Ta6Mo5Mn (space group Immm, No. 71) by r2SCAN meta-GGA → volume 16.5 Å³ per atom
Sc2CoIn (space group P4/mmm, No. 123) by r2SCAN meta-GGA → volume 19.1 Å³ per atom
LaMn2P2 (space group I4/mmm) by r2SCAN meta-GGA → volume 18.5 Å³ per atom
Fe2CoAl (space group Immm, No. 71) by r2SCAN meta-GGA → volume 11.9 Å³ per atom
Ca4N2S (space group Cmcm, No. 63) by r2SCAN+rVV10 → volume 18.7 Å³ per atom
CaSbO2I (space group P2_1/m, No. 11) by r2SCAN+rVV10 → volume 21.8 Å³ per atom
IrIn5 (space group Pmma, No. 51) by r2SCAN+rVV10 → volume 22.4 Å³ per atom
rock-salt lutetium monotelluride by r2SCAN meta-GGA → volume 27.3 Å³ per atom [measured: volume 26.48 Å³/atom (diffraction)]
BaLu2Te4 (space group Pnma, No. 62) by r2SCAN meta-GGA → volume 34.5 Å³ per atom [measured: volume 33.78 Å³/atom (293 K, diffraction)]
Y2MnRu3 (space group P63/mmc) by r2SCAN meta-GGA → volume 17.9 Å³ per atom
Pb7SiTe8 (space group Fm-3m) by r2SCAN+rVV10 → volume 33.0 Å³ per atom
TaMnP (space group Pnma, No. 62) by r2SCAN meta-GGA → volume 13.2 Å³ per atom
CaIr3 (space group Pm-3m) by r2SCAN meta-GGA → volume 15.9 Å³ per atom
BaSr2O3 (space group P-3m1, No. 164) by r2SCAN meta-GGA → volume 18.6 Å³ per atom
SnTe5 (space group P2/m, No. 10) by DFT (PBEsol) → volume 31.1 Å³ per atom
Ba2NdCu3O6 (space group P4/mmm, No. 123) by r2SCAN meta-GGA → volume 15.0 Å³ per atom
Ba3PdIn2 (space group Pnma, No. 62) by r2SCAN meta-GGA → volume 38.7 Å³ per atom
Sc2PbS (space group R3m, No. 160) by rev-vdW-DF2 → volume 21.1 Å³ per atom
β-zirconium nitride bromide by r2SCAN+rVV10 → volume 18.7 Å³ per atom [measured: ZrNBr (Pmmn): volume 21.37 Å³/atom (diffraction)]
ordered Ga0.5Al0.5Sb (space group I-42d, No. 122) by r2SCAN+rVV10 → volume 28.8 Å³ per atom
Ba3Ti3O8 (space group C2/m, No. 12) by r2SCAN meta-GGA → volume 14.0 Å³ per atom
olivine-type CaYGaO4 by r2SCAN meta-GGA → volume 14.1 Å³ per atom
trisulfane (H2S3) (space group Fdd2, No. 43) by r2SCAN+D4 → volume 18.8 Å³ per atom
SrLa3MgGaO8 (space group Amm2) by HSE06 hybrid DFT → volume 13.4 Å³ per atom